DFT results

Task: estimate the PBE0@PBE result for Ge4S3Se [Imm2].
Answer: computed direct gap Eg,dir 1.761 eV

Q: What does PET-MAD-S 1.6 (machine-learned potential) give for rock-salt lanthanum nitride [Fm-3m]?
A: The E_f is -1.65 eV per atom.
Measurements on it find a formation enthalpy of -72 kcal/mol, or -1.56 eV/atom (298 K).

Task: estimate the PET-MAD-S 1.6 (machine-learned potential) result for Nb2Al2CN3 [Cmmm].
Answer: cell volume per atom 9.9 Å³ per atom

Q: What does DFT (PBEsol) give for Bi2MoO6 [Cmce] (P = 12 GPa)?
A: The cell volume per atom is 12.0 Å³ per atom.
In the lab, Bi2MoO6 (Pca21) at ambient pressure shows a volume of 13.64 Å³/atom (diffraction).

Q: What does r2SCAN meta-GGA give for Ca3CdO4 [Cmmm] (uniaxial [100] strain of -1.5%)?
A: The elastic strain energy is 1.868 meV/atom and the uniaxial stress σ (positive in tension) is -2.765 GPa.

Task: estimate the AM05 result for NbO3Sr [Imma] (remark: doubtful: it includes the strain energy of another functional's geometry).
Answer: E_f -2.83 eV per atom

Q: What does DFT (PBE) give for Zn3Si2GeN6 [P31m] (+0.8% uniaxial strain along [11-20])?
A: The a-axis length is 5.403 Å, the c-axis length is 5.290 Å, the crystallographic density Dx is 5.052 g/cm^3, the average nearest-neighbor distance is 1.813 Å, the shortest bond length from Ge to its first coordination sphere is 1.785 Å and the maximum first-shell Ge–neighbour separation r_max is 1.785 Å.

Q: What does PBE+D3(BJ) give for Ge2HfO8Ti [Pmm2] (uniaxial [010] strain of +3%)?
A: The maximum first-shell O–neighbour separation r_max is 2.220 Å and the average transverse strain is -0.652 %.

Q: What does SevenNet-l3i5 (machine-learned potential) give for Ga2NbTi [Pmmm] ((001) in-plane biaxial strain of -2.25%, no out-of-plane cell relaxation) (remark: without LO-TO splitting)?
A: The highest Γ-point phonon frequency is 293 cm⁻¹.

Task: estimate the WC result for Ba2O6TiZr [P4/mmm].
Answer: computed direct gap Eg,dir 1.996 eV

Q: What does r²SCAN+SOC give for a 2D sheet of gallium(II) sulfide (strained +3.6% along both in-plane axes)?
A: The computed direct gap Eg,dir is 2.104 eV.

Task: estimate the optB86b-vdW result for Cs2I6KSc [Fm-3m].
Answer: computed direct gap Eg,dir 2.343 eV

Q: What does DFT (PBEsol) give for ClFNa6O8Se2 [Fm-3m]?
A: The me* is 0.55 mₑ.

Task: estimate the PBE+SOC result for MgAgAs-type GePtTi (biaxially strained by +0.8% in the (001) plane).
Answer: computed direct gap Eg,dir 1.575 eV

Q: What does SevenNet-0+D3(BJ) (machine-learned potential) give for In4MgO8Zn [F-43m]?
A: The lowest optical phonon frequency at Γ (imaginary shown as negative) is 68.97 cm⁻¹.

Task: estimate the DFT (PBEsol) result for CoNiRuTa [F-43m] (remark: doubtful).
Answer: electron spin polarization in an energy window around EF -74.88 %